First-principles data

Ba1 Ga1 Pd1 Zn2 (Imm2), P = 2 GPa by BEEF-vdW => volume 22.0 Å³/atom
D022 TaPt3 by AM05 => volume 15.3 Å³/atom; vs observed: TaPt3 (Pmmn): volume = 15.39 Å³/atom (diffraction)
Mg3Zr2 (R-3m), +3% biaxial strain in the (0001) plane by DFT-LDA => volume 22.8 Å³/atom
Hg1 La1 O1 Sb1 (P4/nmm) by DFT-LDA => volume 21.9 Å³/atom
Ga2 Ir3 Zn1 (P4/mmm) by PET-OMat-S (machine-learned potential) => volume 14.1 Å³/atom
Ge1 O4 Sn1 (Cmmm) by r2SCAN+rVV10 => volume 10.6 Å³/atom
Ag2 Ru1 Sc2 (I4/mmm) by DFT (PBEsol) => volume 17.2 Å³/atom
Cu1 Lu1 O2 (R-3m), +2% (10-10) biaxial strain by DFT-LDA => volume 14.3 Å³/atom
Be4 S5 Zn1 (R3m) by SevenNet-l3i5+D3(BJ) (machine-learned potential) => volume 15.0 Å³/atom
Ca1 Cl4 Cs2 (I4/mmm) by PET-OMAD-S (machine-learned potential) => volume 34.4 Å³/atom
Au1 Bi1 O1 Se1 (Cmme) by r2SCAN meta-GGA => volume 19.6 Å³/atom
InSn (P4/mmm) by HISS => volume 26.9 Å³/atom